r2SCAN+U gives triclinic AuHfTiO₅ in P1̄, No. 2 a net magnetic moment of 0.00 μB/atom.
r²SCAN predicts that TiNiSi-type MnNiSi has a net magnetic moment of 1.02 μB/atom. Experiment gives it a net moment of 0.873 μB/atom.
r²SCAN predicts that orthorhombic ZrFeSn₂ in Pbam, No. 55 has a net magnetic moment of 0.00 μB/atom.
GGA-PBEsol predicts that orthorhombic BaB₅O₄ in Pmn2₁, No. 31 has a net magnetic moment of 0.00 μB/atom.
r²SCAN gives orthorhombic Ti₃MoN₅ in Cmc2₁, No. 36 a net magnetic moment of 0.00 μB/atom.
r²SCAN predicts that monoclinic Ti₇Ge in Cm, No. 8 has a net magnetic moment of 0.01 μB/atom.
r²SCAN gives rhombohedral MoO in R3̄m, No. 166 a net magnetic moment of 0.00 μB/atom.
r2SCAN+rVV10 predicts that trigonal YCuNiS₄ in P3m1, No. 156 (remark: the magnetic order is undecided) has a net magnetic moment of 0.00 μB/atom.
r2SCAN+U gives tetragonal LuMnF₆ in I4/mmm, No. 139 a net magnetic moment of 0.00 μB/atom.
r2SCAN+rVV10 predicts that rhombohedral GaSb₂ in R3̄m, No. 166 has a net magnetic moment of 0.00 μB/atom.
r²SCAN gives cubic V₃Ni₂₀B₆ in Fm3̄m, No. 225 (remark: the magnetic order is undecided) a net magnetic moment of 0.04 μB/atom.
r2SCANh gives tetragonal NbO₂ in P4̄, No. 81 a net magnetic moment of 0.00 μB/atom.